Computed values

Q: What does PBE+D3(BJ) give for In3GaSe3S [No. 156] (-1.5% biaxial strain in the (0001) plane)?
A: The volume is 26.9 Å³ per atom.

Q: What does r2SCAN+D4 give for spinel Mg2SiO4 (+3.6% shear strain between [001] and [110]) (remark: without LO-TO splitting)?
A: The top zone-centre optical mode is 845 cm-1.
As measured, unstrained Mg2SiO4 (spinel, Fd-3m) has a highest zone-centre phonon of 837 cm⁻¹ (powder, micro-Raman).

Q: What does PET-MAD-S 1.6 (machine-learned potential) give for Ga3AlN4 [P3m1]?
A: The ΔH_f is -0.92 eV per atom.

Task: estimate the HSE06 result for NbTe4 [No. 124].
Answer: calculated energy gap 0.00 eV
As measured, it has a band gap of 0 eV (metallic, no gap).

Task: estimate the LDA result for AlB2N3 [No. 186] (+1% biaxial strain in the (0001) plane, other dimensions held).
Answer: total (electronic + ionic) dielectric constant 9.0

Task: estimate the LDA result for CdHgZnS3 [P3m1] (remark: without LO-TO splitting).
Answer: top zone-centre optical mode 336 cm-1

Task: estimate the PBE+D3(BJ) result for SnSb2O4 [No. 166] (at 2 GPa).
Answer: DOS at E_F 0.180 states/eV per atom

Q: What does LDA (VWN) give for AgInCl4 [No. 12]?
A: The calculated energy gap is 1.57 eV.

Q: What does GGA-PBEsol give for BaNi2AsSb [No. 107] (+4.5% uniaxial strain along [001])?
A: The mean ε_trans is -1.381 %.

Task: estimate the GFN1-xTB (tight binding) result for InGa4AlP6 [No. 146].
Answer: bulk modulus B_0 71 GPa

Q: What does PET-OMat-S (machine-learned potential) give for In3Al2P3As2 [No. 8] (-1.5% biaxial strain in the (001) plane)?
A: The volume is 24.6 Å³ per atom.

Q: What does HSE06@PBE give for Rb3BiSbCl9 [P3m1]?
A: The calculated E_g (direct) is 3.598 eV.

Task: estimate the GGA-PBE result for cubic double perovskite Sr2CdWO6 [No. 225] (remark: doubtful).
Answer: hole conductivity effective mass (directional harmonic mean) 0.633 m_0

Q: What does GGA-PBE give for Mn2V8CGe6 [P-31m]?
A: The volume is 13.0 Å³ per atom.

Q: What does LDA give for TbInAs [No. 187]?
A: The magnetic moment per atom is 2.19 μB per atom.

Q: What does optB88-vdW give for Nb2CN [No. 123] (-0.5% biaxial strain in the (001) plane)?
A: The DOS within ~0.2 eV of E_F is 0.440 states/eV per atom and the Fermi-surface average of v_F is 7.723 10⁵ m/s.